Computed values

## Ba2CaTeO6 (space group Fm-3m), start: r²SCAN
GW (G₀W₀@r2SCAN) results
calculated band gap: 5.96 eV

## CaCuAs (space group P6$_{3}$/mmc)
GGA-PBE results
formation energy: -0.82 eV per atom

## M'-dysprosium tantalate
r²SCAN results
energy given off on taking up solid Si: 0.64 eV per Si atom
mass that the first step takes up as Si: 12.8 %

## scandium triiodide (space group P6$_{3}$/mmc)
HSE06+D3 results
calculated band gap: 2.05 eV

## Ti$_{2}$V$_{2}$C$_{3}$P (space group P6$_{3}$/mmc)
r²SCAN results
volume: 10.6 Å³ per atom

## BiAuOI$_{2}$ (space group Cmme)
r2SCAN+rVV10 results
volume: 27.1 Å³ per atom

## HfTa2V6 (space group P-3m1)
GGA-PBE results
volume: 15.5 Å³ per atom

## double perovskite Ca$_{2}$AlNbO$_{6}$
HSE results
calculated least direct gap: 5.25 eV
density: 4.46 g/cm³
energy above competing phases: -12 meV/atom

## rubidium hexafluororuthenate(V) (space group R$\bar{3}$)
r²SCAN results
formation energy: -2.40 eV per atom

## Mn$_{2}$Se$_{3}$ (space group R$\bar{3}$c), double counting: following, kelvin: 600
PBEsol+DMFT at 600 K results
magnetic ions' share of the states at the poorer edge of that gap: 0.0 %

## CsCl-type LuZn
r²SCAN results
volume: 20.7 Å³ per atom
lab value: volume 21.27 Å³/atom (diffraction)

## ScNbC$_{2}$ (space group P4/mmm), non-spin-polarized
r²SCAN results
density: 5.77 g/cm³
cohesive energy: 7.12 eV/atom
states at Fermi level: 0.17 per eV per atom

## RbYTe$_{4}$ (space group P4/nbm)
r2SCAN+rVV10 results
magnetic moment: 0.00 μB per atom

## MnFe2Sn2O7(OH)3 (space group Pmn21)
r²SCAN results
largest atomic moment: 3.78 μB
magnetisation: 0.00 T
lead of parallel spins over the best other order: -126 meV per magnetic atom

## RaAlSiH (space group P3m1)
r2SCANh results
magnetic moment: 0.00 μB per atom

## chloryl perchlorate (space group P1)
r2SCAN+rVV10 results
formation energy: 0.12 eV per atom